According to DFT (r2SCAN), rock-salt tin arsenide (#225) has a bulk resistivity at room temperature of 9.4 μΩ-cm. Measurements on it find a resistivity of 50 μΩ cm (298 K).
At the DFT (PBEsol) level, CdZn2S2Te (#156) shows a formation energy from the elements of -0.56 eV per atom.
According to hybrid DFT (HSE06), aluminum nitride has a calculated smallest valence-to-conduction band gap at the same k-point of 5.562 eV. Experiment gives it a band gap of 6.2 eV (wurtzite, 298 K).
According to PET-OMAD-S (machine-learned potential), hcp silver (#194) has a bulk modulus B0 of 115 GPa. When Ag (Fm-3m) is measured, the bulk modulus is 101 GPa.
According to PET-OMAD-S (machine-learned potential), Li2ZnGe (F-43m) has a polycrystalline shear modulus in the Voigt-Reuss-Hill approximation of 32.53 GPa, an E_Hill of 80.55 GPa, an elastic stiffness constant C11 of 71.67 GPa, an elastic stiffness constant C12 of 41.00 GPa, an elastic stiffness constant C44 of 53.53 GPa and a VRH Poisson's ratio of 0.238.
At the DFT (PBEsol) level, RuPtAgTa (#216) shows a formation energy from the elements of -0.15 eV per atom.
According to PET-OMAD-S (machine-learned potential), LiCuO2 (#12) has a volume per atom of 9.3 Å³ per atom.
According to DFT (PBEsol), cubic sodium sulfide (remark: without LO-TO splitting) has a highest optical phonon frequency at Γ of 207 cm^-1.